DFT results

PBE0 gives NaLi2AlF6 [P42/n] a net spin moment of 0.00 μB per atom.

r2SCAN predicts that Cu6TaVS8 [P-4m2] has a theoretical density of 4.50 g/cm3, a formation energy ΔEcp relative to the most competing phases of 0 meV atom⁻¹ and a cohesive energy Ec of 4.45 eV/atom.

r2SCAN+rVV10 predicts that Na2ThF6 [P321] has a volume per atom of 12.8 Å³/atom.

r2SCAN gives Ba2ReO4 [I4/mmm] an E_f of -2.49 eV/atom.

r2SCAN gives Ti3NbAl2 [I4/mmm] a theoretical density of 4.86 g/cm3, a formation energy ΔEcp relative to the most competing phases of 27 meV atom⁻¹, a cohesive energy Ec of 4.94 eV/atom and a density of states at the Fermi energy of 0.61 per eV per atom.

r2SCAN gives PaBeGa [P63/mmc] an E_f of -0.23 eV/atom.

r2SCAN gives Rb3Ba2BiI4 [R-3m] a net spin moment of 0.00 μB per atom.

r2SCAN gives PaBC [I41/amd] a net spin moment of 0.00 μB per atom.

r2SCAN gives Ti2Nb2Ga [I4/mmm] an E_f of -0.25 eV/atom.

r2SCAN+rVV10 predicts that ordered Ta1.5Nb0.5B2S [P3m1] has a theoretical density of 9.31 g/cm3, a cohesive energy Ec of 7.07 eV/atom and a density of states at the Fermi energy of 0.34 per eV per atom.

r2SCAN+U predicts that CaLu4CoO8 [Pmc21] has a volume per atom of 12.6 Å³/atom.

r2SCAN gives Na2CuTaSe4 [I222] a net spin moment of 0.00 μB per atom.

r2SCAN+U predicts that LiCoF4 [P21/c] (element: Li) has an average lithium binding energy Eb of 6.66 eV/atom, an average potential vs. Li metal for complete Li removal of 6.66 V, a (V_filled − V_empty)/V_empty for Li insertion of 4.4 % and a ΔE vs. competing phases (all Li extracted) of 14 meV atom⁻¹.

r2SCAN+rVV10 predicts that TaNbS [P4/nmm] has an E_f of -0.70 eV/atom.

r2SCAN+rVV10 gives LaAc2O4Br [P4/mmm] a net spin moment of 0.00 μB per atom.

r2SCAN gives FeNiB [P4/mbm] a computed band gap of 0.00 eV.

r2SCAN predicts that TaVRu2 [Fm-3m] has a theoretical density of 12.15 g/cm3, a formation energy ΔEcp relative to the most competing phases of 45 meV atom⁻¹, a cohesive energy Ec of 6.65 eV/atom and a density of states at the Fermi energy of 0.22 per eV per atom.

r2SCAN predicts that AgZnVO4 [I-4] has a bulk modulus of 50 GPa.

r2SCAN linear response predicts that Li2Mn3NbO8 [C2/m] has a width of the magnon spectrum calculated by linear response of 61 meV, a θCW (linear response) of -136 K, a spin stiffness D from linear-response theory of 193 meV Å² and a MFA Curie temperature from linear-response Jij of 336 K.

r2SCAN gives Li3MgNi4O8 [R-3m] an E_f of -1.66 eV/atom.

r2SCAN predicts that BAsO3 [R3] has a theoretical density of 1.40 g/cm3, a formation energy ΔEcp relative to the most competing phases of 43 meV atom⁻¹ and a cohesive energy Ec of 5.38 eV/atom.

HSE06 gives Fe3GaS6 [P1] a computed minimum direct energy gap of 2.09 eV.

GW (G0W0@r2SCAN) gives AgCoP2Se6 [P-31c] (start: r²SCAN) a computed band gap of 1.06 eV.

PBE gives MoReAl2 [P4mm] a theoretical density of 9.38 g/cm3, a formation energy ΔEcp relative to the most competing phases of -3 meV atom⁻¹, a cohesive energy Ec of 5.55 eV/atom and a density of states at the Fermi energy of 0.26 per eV per atom.

r2SCAN predicts that KCuMnF6 [I-4m2] has a computed band gap of 0.00 eV.

r2SCAN gives aluminium orthoborate [Pbca] an E_f of -2.91 eV/atom.

r2SCAN+rVV10 predicts that Bi25O24Cl27 [Pm] has a net spin moment of 0.00 μB per atom.

r2SCAN gives TiCrGe [P-62m] (no spin) a theoretical density of 6.75 g/cm3, a cohesive energy Ec of 4.31 eV/atom and a density of states at the Fermi energy of 1.30 per eV per atom.

r2SCAN gives ZnHfN2 [R-3m] a volume per atom of 11.6 Å³/atom.

r2SCAN+rVV10 predicts that KCu2O4 [C2/m] has an E_f of -0.79 eV/atom.

When Ca3Ti2O7 (Cmc21) is measured, the band gap is 3.94 eV (single crystal, 300 K, optical absorption). HSE06 predicts that Ca3Ti2O7 [I4/mmm] has a computed minimum direct energy gap of 3.86 eV.

HSE06 predicts that RbTl3Br2Cl2 [R-3m] has a computed band gap of 3.61 eV.